formula & symmetry & case & functional & theoretical band gap [eV] & experimental value \\
\hline
Heusler Ni2MnSn & Fm-3m & -0.75% biaxial strain in the (111) plane & DFT-PBEsol & 0.0 & - \\
Ca2 O6 Ti1 Zr1 & P4/mmm, No. 123 & constrained to the Pb$_2$ZrTiO$_6$ lattice & DFT-HSE06 & 3.8 & - \\
Al2 Ga5 In1 Se8 & P3m1, No. 156 & ε$_{biax}$ = +3% in the (0001) plane & r2SCAN+D3(BJ) & 0.7 & - \\
S3 Se1 Sn1 Zr1 & P3m1, No. 156 & ε$_{biax}$ = +1.5% in the (0001) plane & HSE06@PBE & 1.4 & - \\
Ba1 O6 Pb1 Sn2 & Pmm2, No. 25 & - & DFT-HSE06 & 2.7 & - \\
Se7 Te1 V3 W1 & P3m1, No. 156 & - & PBE+D3(BJ) & 0.0 & - \\
Au2 Zn1 & Fd$\bar{3}$m, No. 227 & constrained to the Au$_2$Pb lattice & DFT-PBEsol & 0.0 & - \\
Ga3 In1 S2 Se2 & P3m1, No. 156 & +3.6% biaxial (0001) strain at constant perpendicular cell length & PBE+D3(BJ) & 0.4 & - \\
Mo2 S7 Se1 W2 & P3m1, No. 156 & ε$_{biax}$ = +1% in the (0001) plane & DFT-r2SCAN & 0.5 & - \\
HfZrS2Se2 & P-3m1 & - & HSE06@PBE & 1.0 & - \\
2H-SnS2 & P-3m1 & - & HSE06@PBE & 2.1 & band gap 2.2 eV (298 K, direct) \\
Cs2 F6 Pb1 & Fm$\bar{3}$m, No. 225 & - & HSE06@PBE & 5.6 & - \\
rutile titanium dioxide & P4$_2$/mnm, No. 136 & - & DFT-r2SCAN & 2.2 & band gap 3.05 eV (rutile, approximate) \\
ordered ZnSe$_{0.5}$Te$_{0.5}$ & P$\bar{4}$m2, No. 115 & - & DFT-r2SCAN & 1.5 & ZnSe0.5Te0.5 (alloy, F-43m): band gap 2.12 eV \\
rhombohedral LaAlO3 & R-3c & - & DFT-PBEsol & 4.0 & band gap 5.6 eV (perovskite) \\
Hg2 Mg3 S4 Se1 & R3m, No. 160 & - & DFT-HSE06 & 1.1 & - \\
WTe2 & - & sheet & DFT-r2SCAN & 1.1 & - \\
Zn3HgSeSTe2 & P3m1 & - & WC & 0.0 & - \\
Al1 La2 O6 Ru1 & P4/mmm, No. 123 & at 16 GPa & AM05 & 0.0 & - \\
ordered HgSe$_{0.5}$Te$_{0.5}$ & P$\bar{4}$m2, No. 115 & - & WC & 0.0 & - \\
Mo1 Re1 Se4 & - & 2D form, in-plane ε$_{xx}$ = ε$_{yy}$ = -0.5% & DFT (LDA) & 0.0 & - \\
As4 Nb2 P3 Sb1 Ta2 & Cm, No. 8 & ε$_{biax}$ = -1.5% in the (010) plane & DFT-PBE & 0.0 & - \\
ordered In$_{0.5}$Ga$_{0.5}$N & R3m, No. 160 & ε$_{biax}$ = -2.4% in the (0001) plane & DFT-r2SCAN & 0.4 & In0.5Ga0.5N (alloy, wurtzite, P63mc): band gap 1.75 eV (film, 295 K, optical absorption) \\
C2 Si1 W1 & P6$_3$mc, No. 186 & -1.5% uniaxial deformation along [11$\bar{2}$0] & DFT-r2SCAN & 0.0 & - \\